Computed values

compound, symmetry, system, expt., method, remark, result
Au5In, R32, -, -, BLYP, -, average DOS within approximately ±0.4 eV of the Fermi level 0.296 states/eV per atom
Ca2Cu4Si3P, P4mm, "neutral Si vacancy (site 1 of 3), 30-atom cell, from the pure elements", -, DFT-r2SCAN, -, formation energy E_f 2.01 eV
Al1 Hf2 Pt2 Sb1, I4̄2d, -, -, DFT-HSE06, -, calculated band gap 1.36 eV
In6 Ti5, C2/m, "Ta incorporated on the Ti sublattice (site 2 of 3), substitution level 1/15", -, DFT-r2SCAN, -, substitution energy E_sub 1.19 eV
(100)-oriented Ba1 Ga2 Ir1 Pt1 surface, P4/nmm, film 6.6 angstroms in thickness, -, r2SCAN-L, -, work function 3.46 eV
Ag1 O2 Rb3 S1 Tl2, P4̄m2, -, -, DFT-r2SCAN, -, heat of formation -0.79 eV atom⁻¹
(100)-oriented Ag1 Br2 I1 surface, C2/m, film 7.4 angstroms in thickness, -, DFT-HSE06, -, calculated smallest valence-to-conduction band gap at the same k-point 1.813 eV
Au1 In6 Pd5, P2/m, "neutral C in an interstitial position, vs. pure elements, 24 atoms/cell", -, MACE-MPA-0 (machine-learned potential), doubtful, formation energy E_f 3.50 eV
TiMo11, Cmmm, "(010) surface, 13.2 Å film", -, DFT-HSE06, -, work function 4.57 eV
SrZnO2, Pnma, "(100) surface, 14.5 Å film", -, BEEF-vdW, doubtful: it includes the strain energy of another functional's geometry, E_surf 1.10 J/m2
WReS3Se, Cm, -, -, MS-PBEl, doubtful: it includes the strain energy of another functional's geometry, heat of formation -0.35 eV atom⁻¹
zirconium disulphide, R3̄m, "two-dimensional (2D) nanosheet, 3L", "ZrS2 (P-3m1): ionisation energy 6.9 eV (single crystal, (001) face, photoemission threshold)", r2SCAN+D3(BJ), -, ionization potential (IP) 6.76 eV
δ-Pd2Al3, P-3m1, "Fe substituting for Al (11-fold site), 1 in 18", -, r2SCAN+rVV10, -, substitution energy E_sub 1.99 eV
As2 Pd1 Zr1, -, "(100) slab, ≈8-Å-thick layer with the outermost Pd substituted by Zn, indices in the ordered crystal's lattice basis", -, DFT-HSE06, -, calculated band gap 0.00 eV
Hf1 Mg2 Rh4 Zr1, P4/mmm, "Ta incorporated on the Hf sublattice, substitution level 1/4", -, DFT-PBEsol, -, average DOS within approximately ±0.4 eV of the Fermi level 0.372 states/eV per atom
Na2 Nb2 S1 Se3, P3m1, -, -, PET-OMAD-S (machine-learned potential), without LO-TO splitting, top zone-centre optical mode 364 cm-1